Simulation summary

We ran r2SCAN+rVV10 on NaTlTeCl6 [P312] and found that its volume is 30.6 Å³/atom.
When Ba3La2Al2O7(O2)2 [I4/mmm] is calculated with r2SCAN, the volume is 13.9 Å³/atom.
When Cu5Ta2S8 [I-42m] is calculated with r2SCAN+rVV10, the volume is 20.8 Å³/atom.
When V4B5C [Cmcm] is calculated with PBE, the volume is 8.3 Å³/atom.
When LiH2PO4 [Pna21] is calculated with r2SCAN+rVV10, the volume is 9.8 Å³/atom. In experiments on it, the volume is 10.29 Å³/atom (diffraction).
When Y2Hg [Pnma] is calculated with r2SCAN, the volume is 27.7 Å³/atom.
When Tl2ZnI4 [P21] is calculated with r2SCAN+rVV10, the volume is 38.7 Å³/atom. In the lab, Tl2ZnI4 (P21) shows a volume of 38.66 Å³/atom (diffraction).
When ZnSn2Sb2 [P-3m1] is calculated with r2SCAN, the volume is 27.0 Å³/atom.
We ran r2SCAN on SrScCl5 [P-1] and found that its volume is 28.8 Å³/atom.
We ran r2SCAN+rVV10 on K2CuBr2Cl2 [Cmmm] and found that its volume is 30.0 Å³/atom.
When Ge2SiO6 [C2] is calculated with r2SCAN+rVV10, the volume is 12.9 Å³/atom.
We ran PBE0 on scheelite-type BaWO4 [I41/a] and found that its volume is 16.9 Å³/atom.
We ran r2SCAN on Cs2CuF4 [Cmce] and found that its volume is 19.5 Å³/atom.
When NaHf2VF11 [C2/m] is calculated with PBE, the volume is 14.8 Å³/atom. Experimentally, it has a volume of 14.25 Å³/atom (diffraction).
When half-Heusler LiCdSb is calculated with r2SCAN, the volume is 24.9 Å³/atom.
We ran r2SCAN+rVV10 on K2CdO2 [I4/mmm] and found that its volume is 20.7 Å³/atom. Experimentally, K2CdO2 (Pbcn) has a volume of 19.20 Å³/atom (diffraction).
When Na4Fe2O5 [P-1] is calculated with r2SCAN, the volume is 14.2 Å³/atom. Experiment gives Na4Fe2O5 (P21/c) a volume of 13.62 Å³/atom (diffraction).
We ran r2SCAN on CrGe [Pnma] and found that its volume is 15.2 Å³/atom.
When Cs3V2Br7 [Cmmm] is calculated with r2SCAN, the volume is 35.2 Å³/atom.
When Na8Fe3S8 [C2] is calculated with r2SCAN, the volume is 21.4 Å³/atom.
When MgZrPt2Sb2 [P-4m2] is calculated with optB86b-vdW, the volume is 21.5 Å³/atom.
When NiCoMn2O6 [R3] is calculated with r2SCAN+U, the volume is 9.6 Å³/atom.
When IrS2 [Pbcn] is calculated with r2SCAN, the volume is 16.7 Å³/atom. In the lab, IrS2 (Pnma) shows a volume of 16.54 Å³/atom (diffraction).
We ran r2SCAN+rVV10 on BiIn2Te2 [R-3m] and found that its volume is 35.8 Å³/atom.
We ran r2SCAN+D3 on CuAuIBr [Cmme] and found that its volume is 26.7 Å³/atom.
When CaY2HfO6 [R3] is calculated with HSE06, the volume is 13.8 Å³/atom.
When Li4CuAlS4 [P21/m] is calculated with PBE, the volume is 16.4 Å³/atom.
We ran r2SCAN on NbS2Cl2 [C2/m] and found that its volume is 23.0 Å³/atom. In the lab, it shows a volume of 21.75 Å³/atom (diffraction).
When CuCrO4 [C2/c] is calculated with r2SCAN+U, the volume is 14.5 Å³/atom.
We ran r2SCAN on HfW3O8 [Pm] (spin-unpolarized) and found that its volume is 11.4 Å³/atom.
We ran PBE on CaSiH6 [R-3] and found that its volume is 8.8 Å³/atom.
We ran PBE on K2AuP [Cmcm] and found that its volume is 29.1 Å³/atom. As measured, it has a volume of 27.90 Å³/atom (diffraction).